DFT results

r2SCAN+rVV10 predicts that Cs2AgCl4 (I4/mmm) has an energy of formation of -1.66 eV per atom.
r2SCAN+rVV10 predicts that orthorhombic Ba2ZnBi2 (Ibam, No. 72) has a computed band gap of 0.36 eV.
r2SCAN+rVV10 predicts that trigonal BaAg2Se2 (P-3m1, No. 164) has a density of 6.48 g/cm³ and a cohesive energy of 3.82 eV/atom.
GGA-PBE predicts that monoclinic Ce2Ti3Si4 (P2_1/c, No. 14) has a density of 5.39 g/cm³, an energy above competing phases of -8 meV/atom, a cohesive energy of 5.50 eV/atom and a states at Fermi level of 1.07 per eV per atom.
r²SCAN predicts that tetragonal Ba2TaBN4 (I-4, No. 82) has a density of 7.12 g/cm³, an energy above competing phases of 292 meV/atom and a cohesive energy of 5.71 eV/atom.
GGA-PBE gives monoclinic NaB2F7 (C2, No. 5) a volume of 16.9 Å³ per atom.
r²SCAN gives trigonal LiFe2F6 (P321, No. 150) (remark: the magnetic order is undecided) a largest atomic moment of 3.77 μB, a magnetisation of 0.70 T, a size of the spin polarisation at Fermi level of 1 % and a lead of parallel spins over the best other order of -8 meV per magnetic atom.
r2SCAN+rVV10 predicts that PbIBr (Pnma) has a volume of 32.7 Å³ per atom.
When BaBi2O6 (P-31m) is measured, the band gap is 2.6 eV (powder, 295 K, diffuse reflectance). r2SCANh predicts that trigonal BaBi2O6 (P-31m, No. 162) has a computed band gap of 2.76 eV.
HSE06+D3 gives tetragonal CdIn2Se4 (cadmium indium selenide) (I-42m, No. 121) an energy of formation of -0.67 eV per atom.
r2SCAN+rVV10 predicts that monoclinic EuS2O3 (C2/m, No. 12) (remark: the magnetic order is undecided) has a largest atomic moment of 6.74 μB, a magnetisation of 0.82 T and a lead of parallel spins over the best other order of 0.0 meV per magnetic atom.
r2SCAN+U predicts that monoclinic LiCuCrF6 (C2, No. 5) has a density of 4.16 g/cm³ and an energy above competing phases of 14 meV/atom.
r2SCAN+U predicts that rhombohedral CoWF6 (R-3, No. 148) has a density of 5.59 g/cm³ and an energy above competing phases of -34 meV/atom.
r2SCAN+rVV10 predicts that cubic lithium nitride has a net moment of 0.00 μB per atom.
r2SCAN+U predicts that triclinic Fe3VO6 (P1, No. 1) has a computed least direct gap of 0.95 eV.
r²SCAN gives monoclinic CaIrO4 (P2_1/c, No. 14) an energy of formation of -1.59 eV per atom.
r²SCAN predicts that triclinic Rb3Ag2Cu2O8 (P-1, No. 2) has a computed band gap of 0.00 eV.
When ErCl3 (monoclinic, C2/m) is measured, the density is 3.77 g/cm³ (298 K, X-ray density). r²SCAN gives rhombohedral ErCl3 (erbium chloride) (R-3c, No. 167) a density of 4.12 g/cm³ and an energy above competing phases of 20 meV/atom.
r²SCAN gives orthorhombic RhTaO4 (Imma, No. 74) a net moment of 0.00 μB per atom.
r2SCAN+U+rVV10 predicts that monoclinic RbMnO2 (P2_1/c, No. 14) (remark: the magnetic order is undecided) has a net moment of 1.00 μB per atom.
r2SCAN+U+rVV10 gives Ra2CrWO6 (I4/mmm) a density of 9.73 g/cm³.
r²SCAN gives orthorhombic TeO3 (tellurium trioxide) (Pnma, No. 62) a net moment of 0.00 μB per atom.
HSE gives Sr7S2Br10 (Pm) a computed band gap of 3.60 eV.
r²SCAN gives orthorhombic RbSnI3 (rubidium tin iodide) (Pnma, No. 62) a density of 4.33 g/cm³, an energy above competing phases of 8 meV/atom and a cohesive energy of 2.58 eV/atom.